Computed values

We ran PET-OMAD-S (machine-learned potential) on a (100)-oriented PdCuIn4 surface in I422 (6.6 Å thin film) and found that its surface formation energy is 0.81 J/m^2.
When Ta2VMoC2 in P3m1 is calculated with r2SCAN meta-GGA, the density of electronic states g(E) within roughly 0.4 eV on either side of the Fermi level is 0.406 states/eV per atom.
We ran HSE06 hybrid DFT on a (110)-cut slab of NbPd2 (thickness ~9 Å, Ti replacing the outermost Nb atoms) and found that its density of electronic states g(E) within roughly 0.2 eV on either side of the Fermi level is 0.418 states/eV per atom.
When a (001)-oriented copper(II) tantalate surface in P-1 (17.8 Å thin film) is calculated with DFT (PBEsol) (remark: not the ground state), the surface formation energy is 1.36 J/m^2.
When AlIn3Ga6P10 in P1 is calculated with MACE-MPA-0+D3(BJ) (machine-learned potential), the Hill-averaged shear modulus GH is 38.77 GPa, the Hill Young's modulus EH is 100.5 GPa, the frequency of the highest optical mode at Γ in the computed cell is 423.0 cm⁻¹, the energy relative to the composition-weighted average of In2Ga3P5 and Al2Ga3P5 in their Imm2 forms is 1.786 meV/atom, the Hill-averaged Poisson ratio is 0.297 and the theoretical Vickers hardness (Hv, empirical model) is 5.854 GPa.
We ran PET-OMat-S (machine-learned potential) on V2RhC in P63/mmc (remark: without LO-TO splitting) and found that its highest optical phonon frequency at Γ is 714 cm⁻¹.
We ran r2SCAN+D3(BJ) on the (11-20) surface of Sc4GaC2Bi in P-6m2 (5.0 Å film) and found that its density of electronic states g(E) within roughly 0.2 eV on either side of the Fermi level is 0.292 states/eV per atom.
We ran r2SCAN meta-GGA on K6InTe4Cl in P63mc and found that its cell length a is 11.38 Å and its cell length c is 8.079 Å. Measurements on it find a = 11.288, c = 8.013 Å (298 K, diffraction).
We ran DFT-LDA on a (11-20)-oriented HgGaSbTe surface in R3m (11.1 Å thin film) and found that its conduction band minimum below the vacuum level is 4.46 eV.
We ran r2SCAN meta-GGA on La2Ag3CuAl4 in P-4m2 and found that its formation energy is -0.37 eV atom⁻¹.
When InGa4AsSb4 in Cm is calculated with DFT (PBEsol) (remark: without LO-TO splitting), the highest optical phonon frequency at Γ is 240 cm⁻¹.
We ran PBEsol+D3(BJ) on Zn2Si2PSb3 in C2 and found that its electron effective mass is 0.20 m₀.
When the (010) surface of RuIr2Co in Cm (5.4 Å film) is calculated with DFT (PBEsol), the WF is 4.82 eV.
When the point defect P_Se in CdZn2SSe2 in I-4m2 (site fraction 1/10) is calculated with r2SCAN meta-GGA, the calculated width of the largest electronic gap close to EF is 1.153 eV and the calculated energy separation between the highest filled and lowest empty states is 0.223 eV.
We ran HSE06 hybrid DFT on a (100)-oriented LaRh2B2N surface in I4/mmm (5.8 Å thin film) (remark: doubtful: this k-mesh is coarse for a metal) and found that its WF is 3.64 eV.
We ran r2SCAN meta-GGA on a (100)-oriented KCaAs surface in P4/nmm (5.1 Å thin film) and found that its VBM depth below vacuum is 2.51 eV.
We ran r2SCAN meta-GGA on a (110)-oriented Fr3FeF6 surface in Fm-3m (13.5 Å thin film) and found that its highest spin moment of any atom is 4.171 Bohr magnetons.
When ScPt2Zn in P4/mmm is calculated with DFT-LDA (remark: doubtful: it includes the strain energy of another functional's geometry), the formation energy is -0.96 eV atom⁻¹.
We ran vdW-DF2 on a (100)-oriented Nb2Pd surface in Fmmm (9.0 Å thin film) and found that its WF is 3.85 eV.
When a (001)-oriented TaPt2 surface in Pnma (17.0 Å thin film) is calculated with SevenNet-0 (machine-learned potential), the surface formation energy is 1.52 J/m^2.
When Cd substituting for Pd (15-fold site) in CaPd12 in P6/mmm (8.33% Cd) is calculated with r2SCAN meta-GGA, the cell length a is 5.249 Å, the cell length c is 9.142 Å, the avg. dopant–NN distance (15 neighbors) is 3.039 Å and the relative change in mean atomic volume is 2.010 %.
When BaSrPtO3 in C2/m is calculated with DFT (PBEsol), the incompressibility is 107 GPa.
When Cu5Al in P-62m is calculated with rVV10, the density of electronic states g(E) within roughly 0.2 eV on either side of the Fermi level is 0.283 states/eV per atom.
We ran DFT (PBEsol) on Co3PtAl4 in Im-3m and found that its density of electronic states g(E) within roughly 0.4 eV on either side of the Fermi level is 0.484 states/eV per atom, its spin polarization near the Fermi level is 22.25 %, its Hill-averaged shear modulus GH is 80.61 GPa, its Hill Young's modulus EH is 212.0 GPa, its frequency of the highest optical mode at Γ in the computed cell is 399.8 cm⁻¹ and its highest spin moment of any atom is 0.454 Bohr magnetons.
When a neutral Mg vacancy in MgIn2HfO6 in R3 (40-atom cell) is calculated with r2SCAN meta-GGA, the net spin magnetisation per cell is 2 Bohr magnetons and the highest spin moment of any atom is 0.364 Bohr magnetons.
We ran r2SCANh on zirconium(IV) oxide in P42/nmc and found that its calculated width of the largest electronic gap close to EF is 5.482 eV and its calculated energy separation between the highest filled and lowest empty states is 5.482 eV. Measurements on it find a band gap of 5.8 eV (tetragonal).
We ran DD-PBE0 on Ca2Sn3O8 in C2/m and found that its calculated width of the largest electronic gap close to EF is 5.457 eV and its calculated energy separation between the highest filled and lowest empty states is 5.457 eV.
We ran r2SCAN meta-GGA on a (010)-oriented Mg5SSe4 surface in Immm (10.8 Å thin film) and found that its conduction band minimum below the vacuum level is 2.80 eV.
When a (100)-oriented indium monophosphide surface in P42/mnm (14.3 Å thin film) is calculated with DFT (PBEsol), the surface formation energy is 0.45 J/m^2. In experiments on InP (F-43m), the surface energy is 0.86 J/m² (single crystal, (110) face, indentation bend fracture).
We ran r2SCAN+SOC on Sr2Sb2Te in I4/mmm and found that its calculated energy band gap is 0.00 eV.
When In2GaAs2Sb in P-3m1 is calculated with r2SCAN meta-GGA, the formation energy is -0.06 eV atom⁻¹.
When ZnAlGaSe4 in Imma is calculated with MACE-MPA-0+D3(BJ) (machine-learned potential), the cell volume per atom is 21.2 A^3/atom.